{"compound": "ordered In0.75Ga0.25Se", "space_group": "I422", "method": "PET-MAD-S 1.6 (machine-learned potential)", "average volume per atom [Å³ per atom]": 27.2}
{"compound": "ordered Ta0.5Nb0.5W2.5Mo0.5", "space_group": "R3m", "system": "(0001) in-plane biaxial strain of +1.6%", "method": "DFT-LDA", "density of states N(E) averaged over approximately EF ± 0.2 eV [states/eV per atom]": 0.407}
{"compound": "V3Sr4O10", "space_group": "C2/m", "method": "PBE+U", "ΔHf [eV per atom]": -2.95}
{"compound": "ordered Na3OCl0.5I0.5", "space_group": "P4/mmm", "method": "MACE-MPA-0 (machine-learned potential)", "softest optical mode frequency at q = 0 (negative if unstable) [cm^-1]": 65.51}
{"compound": "CsCl-type FeV", "system": "(001) in-plane biaxial strain of -0.5%", "method": "revPBE", "density of states N(E) averaged over approximately EF ± 0.2 eV [states/eV per atom]": 1.185, "average band velocity magnitude at EF [10⁵ m/s]": 3.021, "spin polarization near the Fermi level [%]": 57.99, "highest spin moment of any atom [μB]": 1.342, "strain energy Es [meV atom⁻¹]": 0.564, "⟨σ∥⟩ (tension positive) [GPa]": -1.155, "experimental value": "unstrained FeV (CsCl type, ordered, Pm-3m): ordered moment = 1.14 μB (for Fe, approximate, derived from sublattice moments of 80% ordered sample)"}
{"compound": "calcite-type scandium orthoborate", "method": "r²SCAN", "remark": "without LO-TO splitting", "highest optical phonon frequency at Γ [cm^-1]": 1235}
{"compound": "L21 AlFe2Cr", "method": "GGA-PBEsol", "density of states N(E) averaged over approximately EF ± 0.2 eV [states/eV per atom]": 1.031, "average band velocity magnitude at EF [10⁵ m/s]": 1.254, "spin polarization near the Fermi level [%]": 81.95, "highest spin moment of any atom [μB]": 0.897}
{"compound": "AlW2Nb", "space_group": "Fm-3m", "method": "GGA-PBE", "mass per unit volume [g/cm3]": 12.45, "average nearest-neighbor distance [angstrom]": 2.764, "lattice parameter along the a axis [angstrom]": 6.383, "average distance from the W site to its 8 nearest neighbors [angstrom]": 2.764}
{"compound": "TeO3", "space_group": "R-3c", "system": "-4.5% biaxial strain in the (0001) plane", "method": "GGA-PBEsol", "lattice parameter along the a axis [angstrom]": 4.742, "unit-cell parameter c [angstrom]": 13.53, "mass per unit volume [g/cm3]": 6.642, "average nearest-neighbor distance [angstrom]": 1.928, "shortest Te–neighbor distance in the first coordination shell [angstrom]": 1.928, "maximum first-shell bond length around tellurium [angstrom]": 1.928, "experimental value": "unstrained TeO3 (R-3c): a = 4.896, c = 13.022 Å (diffraction), density = 5.08 g/cm³ (288 to 298 K)"}
{"compound": "ordered W0.5Mo0.5", "space_group": "R-3m", "system": "at p = 3 GPa", "method": "GGA-PBE", "remark": "doubtful: the k-mesh, or the interpolation on it, may be too coarse", "density of states N(E) averaged over approximately EF ± 0.2 eV [states/eV per atom]": 0.786, "average band velocity magnitude at EF [10⁵ m/s]": 6.586}
{"compound": "patronite VS4", "space_group": "C2/c", "method": "DFT-LDA", "calculated energy gap [eV]": 0.46, "experimental value": "band gap = 1.0 eV (approximate)"}
{"compound": "titanium orthosilicate (TiSiO4)", "space_group": "I41md", "system": "at p = 1.5 GPa", "method": "GGA-PBEsol", "calculated Eg (direct) [eV]": 1.512}
{"compound": "Hg2Cd4STe5", "space_group": "P3m1", "system": "under uniaxial strain of +2% in the [0001] direction", "method": "HSE", "calculated Eg (direct) [eV]": 0.153}
{"compound": "rhombohedral BiAlO3", "space_group": "R3c", "system": "at 2.5 GPa", "method": "GGA-PBEsol", "change in cell volume [%]": -1.736}
{"compound": "RbGeI3", "space_group": "P21/m", "method": "GGA-PBEsol", "ΔHf [eV per atom]": -1.12}
{"compound": "potassium lead tribromide (KPbBr3)", "space_group": "Pm-3m", "system": "at p = 2 GPa", "method": "PET-OMat-S (machine-learned potential)", "average volume per atom [Å³ per atom]": 38.9}
{"compound": "Bi2RuAlO6", "space_group": "R-3", "method": "GGA-PBEsol", "mass per unit volume [g/cm3]": 9.296, "average nearest-neighbor distance [angstrom]": 2.020, "lattice parameter along the a axis [angstrom]": 5.590, "unit-cell parameter c [angstrom]": 12.71, "average distance from the Ru site to its 6 nearest neighbors [angstrom]": 2.050}
{"compound": "CaIn2", "space_group": "P63/mmc", "method": "GGA-PBEsol", "density of states N(E) averaged over approximately EF ± 0.2 eV [states/eV per atom]": 0.169}
{"compound": "tetragonal strontium zirconium trioxide", "space_group": "I4/mcm", "method": "GGA-PBEsol", "calculated energy gap [eV]": 3.61}
{"compound": "AuIn2Sb2", "space_group": "P-1", "system": "+1.5% biaxial strain in the (001) plane", "method": "GGA-PBEsol", "lattice parameter along the a axis [angstrom]": 6.599, "lattice parameter b [angstrom]": 6.654, "unit-cell parameter c [angstrom]": 6.579, "mass per unit volume [g/cm3]": 8.893, "average nearest-neighbor distance [angstrom]": 2.864, "shortest In–neighbor distance in the first coordination shell [angstrom]": 2.869}
{"compound": "MgMnSe2", "space_group": "P-4m2", "method": "GGA-PBE", "arithmetic mean of the Voigt and Reuss shear moduli [GPa]": 14.96, "VRH-averaged elastic modulus E [GPa]": 40.53, "largest normal-mode wavenumber at the simulation cell's Brillouin-zone center [cm^-1]": 279.5, "highest spin moment of any atom [μB]": 4.075, "Voigt-Reuss-Hill Poisson ratio ν_VRH": 0.355, "speed of sound (longitudinal, polycrystalline) [km s⁻¹]": 4.170}
{"compound": "magnetite (triiron tetraoxide)", "system": "under uniaxial strain of +1.2% in the [111] direction", "method": "GGA-PBE", "remark": "not the ground state", "total magnetic moment per atom [μB per atom]": 1.94, "experimental value": "unstrained Fe3O4 (spinel, Fd-3m): saturation moment per atom = 0.6 μB"}
{"compound": "Zn3SeTe2", "space_group": "P3m1", "method": "Stillinger-Weber (force field)", "average volume per atom [Å³ per atom]": 26.5}
{"compound": "strontium monosilicide (SrSi)", "space_group": "Cmcm", "method": "LAK", "remark": "doubtful: it includes the strain energy of another functional's geometry", "ΔHf [eV per atom]": -0.45, "experimental value": "formation enthalpy = -103.4 kJ/mol (powder, 298 K, Knudsen effusion mass spectrometry and weight loss)"}
{"compound": "In2GeSiO7", "space_group": "Cm", "system": "+1.5% biaxial strain in the (100) plane", "method": "MACE-MPA-0 (machine-learned potential)", "remark": "without LO-TO splitting", "highest optical phonon frequency at Γ [cm^-1]": 1002}
{"compound": "ordered In0.75Ga0.25Bi", "space_group": "Pmm2", "method": "PBE+D4", "average volume per atom [Å³ per atom]": 28.9}
{"compound": "Ge3Sn", "space_group": "P3m1", "method": "MACE-MPA-0 (machine-learned potential)", "average volume per atom [Å³ per atom]": 26.3}
{"compound": "Ru4HfSrSi4", "space_group": "C2/m", "method": "r²SCAN", "density of states N(E) averaged over approximately EF ± 0.2 eV [states/eV per atom]": 0.444}
{"compound": "Ti4ScHf3Si8", "space_group": "Pm", "method": "GGA-PBEsol", "shortest Hf–neighbor distance in the first coordination shell [angstrom]": 2.654, "maximum first-shell bond length around hafnium [angstrom]": 2.891}
{"compound": "ScHO2", "space_group": "Cmc21", "method": "r2SCAN+D3(BJ)", "maximum first-shell bond length around scandium [angstrom]": 2.154}
{"compound": "lanthanum hexaboride (LaB6)", "space_group": "Pm-3m", "method": "MACE-MPA-0 (machine-learned potential)", "speed of sound (longitudinal, polycrystalline) [km s⁻¹]": 8.568, "isotropic aggregate VS [km s⁻¹]": 4.738, "Debye temperature derived from elastic moduli [K]": 719.9, "experimental value": "Debye temperature = 491 K (single crystal, overall value for both sublattices, single-crystal X-ray diffraction)"}
{"compound": "ordered Ga0.625Al0.375Se", "space_group": "P3m1", "system": "(0001) in-plane biaxial strain of -2%", "method": "PBE+D3(BJ)", "softest optical mode frequency at q = 0 (negative if unstable) [cm^-1]": 13.27, "one-third of the trace of the high-frequency dielectric tensor": 7.419, "isotropically averaged refractive index n(λ → ∞)": 2.724}